{"compound": "Cl2SSb2SeZn", "space_group": "Cm", "method": "r²SCAN", "onset of the high-absorption region (α ≥ 10/μm) [eV]": 2.354, "optical reflectivity at a wavelength of 589 nm [%]": 28.85, "index of refraction n for 589 nm light": 3.316, "optical constant k at λ = 589 nm": 0.113, "index of refraction n for 193 nm light": 1.475, "optical constant k at λ = 193 nm": 1.766}
{"compound": "Ag2S4SnZn", "space_group": "I-42m", "system": "pressurized to 4.5 GPa", "method": "vdW-DF2", "cell volume per atom [Å³ per atom]": 23.6}
{"compound": "C2HgN2Se2", "space_group": "C2/m", "system": "constrained to the C2HgN2S2 lattice", "method": "r2SCAN+D3(BJ)", "remark": "doubtful", "conduction-band effective mass [mₑ]": 0.79}
{"compound": "Mg2GdLi", "space_group": "I4/mmm", "system": "on the lattice of Mg2GdAg", "method": "WC", "net magnetic moment μ [μB per atom]": 0.00}
{"compound": "Sb8Te3", "space_group": "R-3m", "method": "r2SCAN+rVV10", "calculated bandgap [eV]": 0.00}
{"compound": "Hf2Se4Te2Zr", "space_group": "P-3m1", "method": "r2SCAN+D3(BJ)", "a [Å]": 3.830, "c-axis lattice parameter [Å]": 19.20, "volumetric mass density [g cm⁻³]": 6.942, "average nearest-neighbor distance ⟨dNN⟩ [Å]": 2.719, "d_min(Se–first shell) [Å]": 2.654, "longest Se bond length in the first coordination shell [Å]": 2.700}
{"compound": "m-HfO2", "system": "+1.5% shear deformation between [010] and [001]", "method": "LMBJ", "remark": "doubtful", "direction-averaged hole mass mh (harmonic mean) [mₑ]": 2.610}
{"compound": "3R beta-In2Se3", "method": "rev-vdW-DF2", "density of states within about 0.2 eV of the Fermi energy [states/eV per atom]": 0.142}
{"compound": "HfO5SeZr", "space_group": "Pm", "system": "[010] axis strained uniaxially by -1.5%", "method": "vdW-DF-C09", "calculated smallest valence-to-conduction band gap at the same k-point [eV]": 0.895}
{"compound": "Cs2SrS2O8", "space_group": "R-3m", "method": "GGA-PBEsol", "conduction-band effective mass [mₑ]": 0.46}
{"compound": "C4Ta4W", "space_group": "I4/m", "method": "GGA-PBEsol", "density of states within about 0.2 eV of the Fermi energy [states/eV per atom]": 0.247}
{"compound": "LaLu2TaO7", "space_group": "Cmcm", "method": "SevenNet-0+D3(BJ) (machine-learned potential)", "cell volume per atom [Å³ per atom]": 13.2}
{"compound": "K4BeAsP", "space_group": "R3m", "method": "PET-OMat-S (machine-learned potential)", "remark": "without LO-TO splitting", "highest optical phonon frequency at Γ [cm⁻¹]": 814}
{"compound": "O2Ru", "space_group": "C2/m", "system": "under biaxial strain of +0.5% in the (001) plane", "method": "GGA-PBEsol", "density of states within about 0.2 eV of the Fermi energy [states/eV per atom]": 0.539, "strain energy Es [meV/atom]": 0.340, "mean biaxial stress (tension positive) [GPa]": 1.088}
{"compound": "Ba2ScSnO6", "space_group": "P4/mmm", "system": "P4/mmm order with 67% unlike pairs", "method": "r²SCAN", "cell volume per atom [Å³ per atom]": 14.4}
{"compound": "O8Sb2SnSr", "space_group": "C2/m", "method": "SOGGA11-X", "calculated smallest valence-to-conduction band gap at the same k-point [eV]": 5.397}
{"compound": "Ge2In2O7", "space_group": "C2/m", "system": "pressurized to 9 GPa", "method": "mTASK", "direction-averaged hole mass mh (harmonic mean) [mₑ]": 1.776}
{"compound": "AlCu10Pt", "space_group": "P-62m", "system": "constrained to the Cu10AlIn lattice", "method": "r²SCAN", "optical reflectivity at a wavelength of 589 nm [%]": 68.94, "optical constant k at λ = 589 nm": 3.840, "index of refraction n for 193 nm light": 1.185, "optical constant k at λ = 193 nm": 1.650}
{"compound": "Sb4SiTe7", "space_group": "P-3m1", "system": "under biaxial strain of -1.2% in the (0001) plane", "method": "rev-vdW-DF2", "strain energy Es [meV/atom]": 2.094, "mean biaxial stress (tension positive) [GPa]": -0.899}
{"compound": "Ca2MnS3", "space_group": "P-3m1", "method": "HSE", "remark": "not the ground state; doubtful: it includes the strain energy of another functional's geometry", "heat of formation [eV/atom]": -1.88}
{"compound": "Br6Cu2Mo", "space_group": "R-3", "system": "constrained to the Cu2MoCl6 lattice", "method": "r2SCAN+rVV10", "net magnetic moment μ [μB per atom]": 0.22}
{"compound": "Ir8S7Te5", "space_group": "P1", "system": "under biaxial strain of +1.2% in the (001) plane", "method": "PET-MAD-S 1.6 (machine-learned potential)", "cell volume per atom [Å³ per atom]": 19.2}
{"compound": "Ca2HfTiO6", "space_group": "P4/mbm", "method": "HSE", "energy relative to the ordered I4/m structure [meV/atom]": 5.185}
{"compound": "MoS4Sn", "space_group": "Cm", "method": "r2SCAN+rVV10", "remark": "doubtful: the gap is so narrow that the bands may be inverted", "direction-averaged hole mass mh (harmonic mean) [mₑ]": 0.848}
{"compound": "C8H6N2O2S4", "space_group": "P-1", "system": "pressurized to 1.5 GPa", "method": "HSE06+D3", "calculated smallest valence-to-conduction band gap at the same k-point [eV]": 1.825, "direction-averaged hole mass mh (harmonic mean) [mₑ]": 0.668}
{"compound": "Nb2O12Y5", "space_group": "C2/m", "system": "+2% biaxial strain in (001), no Poisson relaxation", "method": "r²SCAN", "density of states within about 0.4 eV of the Fermi energy [states/eV per atom]": 0.092, "mean biaxial stress (tension positive) [GPa]": 7.102}
{"compound": "BiKO6Ti2", "space_group": "R3", "method": "DSH", "onset of the high-absorption region (α ≥ 10/μm) [eV]": 5.418, "optical reflectivity at a wavelength of 589 nm [%]": 14.70, "index of refraction n for 589 nm light": 2.244, "optical constant k at λ = 589 nm": 0.000, "index of refraction n for 193 nm light": 3.205, "optical constant k at λ = 193 nm": 1.494}
{"compound": "Fe3NiPd2", "space_group": "Imma", "system": "under biaxial strain of -0.8% in the (001) plane", "method": "GGA-PBEsol", "a [Å]": 3.625, "unit-cell edge length b [Å]": 7.302, "c-axis lattice parameter [Å]": 11.20, "volumetric mass density [g cm⁻³]": 9.840, "average nearest-neighbor distance ⟨dNN⟩ [Å]": 2.530, "d_min(Fe–first shell) [Å]": 2.488}
{"compound": "C4H10Se", "space_group": "P1", "method": "TASK", "calculated smallest valence-to-conduction band gap at the same k-point [eV]": 5.047}
{"compound": "GaNbF8", "space_group": "Cmmm", "method": "rev-vdW-DF2", "remark": "doubtful: two programs disagree under rev-vdW-DF2", "cell volume per atom [Å³ per atom]": 12.8}
{"compound": "tetragonal F2Pd", "system": "initial structure: rutile", "method": "vdW-DF2", "cell volume per atom [Å³ per atom]": 14.8, "experiment": "volume = 13.64 Å³/atom (diffraction)"}
{"compound": "GeLi2Te4Zn", "space_group": "I-42m", "method": "r²SCAN", "remark": "doubtful", "direction-averaged hole mass mh (harmonic mean) [mₑ]": 0.363}